First-principles data

CuSi2Zr (P4/nmm) by r²SCAN -> density of states within about 0.2 eV of the Fermi level 0.406 states/eV per atom
orthorhombic NiSiTi by LDA -> density of states within about 0.4 eV of the Fermi level 0.502 states/eV per atom
alpha-SnO (P4/nmm), sheet, 3 layers by r2SCAN+rVV10 -> mean distance to the nearest neighbour 2.221 Å, height between the outermost atoms 11.93 Å, mean spacing of the layers 4.798 Å
LiBaBi (P-62m), (10-10) surface, 7.3 Å film by HSE06@PBE -> calculated band gap 0.9 eV
(001) B1 lithium chloride surface, 5.1 Å thin film by LDA -> ionization potential 7.3 eV
Br2Mo2S (Cmcm), substitutional tellurium impurity at the bromine site (2-fold site), 1-in-12 replacement by LDA (remark: doubtful: the moment doesn't fit the electron count, so bands are partly filled on this k-mesh) -> net spin moment of the cell 0.822 μB, largest spin moment on one atom 0.559 μB
Al4MoRu (Cmmm) by r2SCAN+rVV10 -> density of states within about 0.2 eV of the Fermi level 0.882 states/eV per atom
lithium tetraselenophosphate (Li3PSe4) (I-42m) by LDA -> hole mass (harmonic mean over directions) 0.868 m_e, shear modulus (Hill average) 9.07 GPa, Young's modulus (Hill average) 24.88 GPa, elastic constant C11 44.16 GPa, elastic constant C12 26.69 GPa, elastic constant C13 29.98 GPa
niobium nitride (NbN), film with its surfaces parallel to the (10-10) planes, about 8 Å thick, with hafnium in place of the outermost niobium by GGA-PBE -> work function 3.9 eV
C3Ge (P-4m2) by GGA-PBEsol -> density 5.267 g/cm³, mean distance to the nearest neighbour 1.717 Å, mean distance from C to its 4 nearest neighbours 1.738 Å, mean distance from Ge to its 4 nearest neighbours 1.912 Å
ordered Ga1.5Al0.5O3 (Cm), neutral gallium-site vacancy (site 2 of 3), 40-atom cell, chemical potentials of the pure elements by r²SCAN (remark: doubtful: it includes the strain energy of another functional's geometry) -> formation energy 9.7 eV
ordered Zr0.5Ti0.5Te2 (P2/m), two-dimensional (2D) nanosheet, layer number N = 1 by LDA -> cleavage energy 0.4 J/m²
(11-20) CGeSi2 surface (R3m), 5.3 Å thin film by PBE+D3 -> density of states within about 0.2 eV of the Fermi level 0.486 states/eV per atom
Sc4InN5 (I4/m), (001) surface, 4.5 Å film by GGA-PBE -> mean distance to the nearest neighbour 2.165 Å, distance between the film's outermost nuclei 2.520 Å, shortest distance between two atoms 2.132 Å
AlB2P3 (P3m1), (11-20) surface, 8.5 Å film by r²SCAN (remark: doubtful: it includes the strain energy of another functional's geometry) -> surface energy 1.0 J/m²
(010) AlGaLi2O4 surface (C2/m), 4.3 Å thin film by HSE06@PBE -> calculated band gap 3.7 eV
(10-10) CHf2O surface (R-3m), 5.6 Å thin film by GGA-PBEsol -> density of states within about 0.2 eV of the Fermi level 0.474 states/eV per atom
(11-20) ordered Ta0.5Nb0.5C surface (P-6m2), 6.0 Å thin film by GGA-PBE -> work function 3.8 eV
(100) orthorhombic zinc silicon nitride surface (Pna2_1), 13.1 Å thin film by MACE-MPA-0 (machine-learned potential) -> surface energy 1.9 J/m²
ordered Ge1.5Sn1.5N4 (Pm), substitutional aluminum impurity at the germanium site (site 1 of 3), 1-in-6 replacement by r²SCAN (remark: doubtful: the cell isn't fully relaxed) -> net spin moment of the cell 0.632 μB, largest spin moment on one atom 0.288 μB
ordered InAs0.5P0.5 (P-4m2) by PET-MAD-S 1.6 (machine-learned potential) -> highest zone-centre vibration of the computed cell 299.4 cm⁻¹, energy of mixing from InP and InAs in the F-43m structure 3.074 meV/atom
Au2MgPt8Zn (Cm) by PET-OMAD-S (machine-learned potential) -> transverse speed of sound in a polycrystal 1.708 km/s, elastic Debye temperature 231.5 K
monoclinic ZrO2 (P21/c), (010) surface, 7.8 Å film by HSE (remark: doubtful: the cell's symmetry or starting geometry may have kept it from a lower structure) -> calculated band gap 3.1 eV [measured: bulk ZrO2 (P21/c): band gap = 5.5 eV]
zinc blende mercury selenide (F-43m) by GGA-PBE (remark: doubtful) -> longitudinal speed of sound in a polycrystal 2.821 km/s, transverse speed of sound in a polycrystal 1.298 km/s, elastic Debye temperature 138.9 K [measured: Debye temperature = 151 K (zincblende, from elastic constants, low-temperature limit)]